Computed values

ZnMn3F8 in C222, no. 21 by PBEsol+U (remark: not the ground state) -> maximum spin magnetic moment on a single atom 4.718 μ_B
SnCdK2 in Cmcm, no. 63, neutral vacant Sn site (VSn), 32-atom cell by LDA -> maximum spin magnetic moment on a single atom 0.000 μ_B
MnCu2GeS4 in Fmm2, no. 42 by r²SCAN -> maximum spin magnetic moment on a single atom 4.157 μ_B [experimental value: MnCu2GeS4 (Pmn21): ordered moment = 4.3 μB (for Mn, neutron diffraction)]
(001)-oriented V2Se3 surface in P-1, no. 2, 7.8 Å film by r²SCAN (remark: not the ground state) -> maximum spin magnetic moment on a single atom 2.194 μ_B
FeYF6 in C2/m, no. 12, isolated sheet, 1 layer by r²SCAN+rVV10 -> maximum spin magnetic moment on a single atom 4.180 μ_B
(100)-oriented NiTiBaAs2 surface in I-4m2, no. 119, 10.0 Å film by HSE06 -> maximum spin magnetic moment on a single atom 0.741 μ_B
Cr2MnGeTe6 in R3, no. 146 by HSE06 -> maximum spin magnetic moment on a single atom 4.054 μ_B
BaH2SiP4O14 in P-1, no. 2, O-site N (NO) (site 5 of 7), 7.14% N by r²SCAN (remark: doubtful: the result may have an error that comes from the set-up or the analysis) -> maximum spin magnetic moment on a single atom 0.298 μ_B
SrMoF6 in Fm-3m, (110) surface, 9.2 Å film by r²SCAN -> maximum spin magnetic moment on a single atom 1.535 μ_B
(110)-oriented RuNaRb2F6 surface in Fm-3m, no. 225, 9.0 Å film by r²SCAN+D3(BJ) -> maximum spin magnetic moment on a single atom 0.709 μ_B
Ni2NbHfSi4 in P4mm, no. 99 by EV93 (remark: doubtful) -> maximum spin magnetic moment on a single atom 0.273 μ_B
CrLiS2 in C2/m, no. 12 by r²SCAN -> maximum spin magnetic moment on a single atom 2.679 μ_B [experimental value: CrLiS2 (P-3m1): ordered moment = 2.26 μB (powder, for Cr, neutron diffraction)]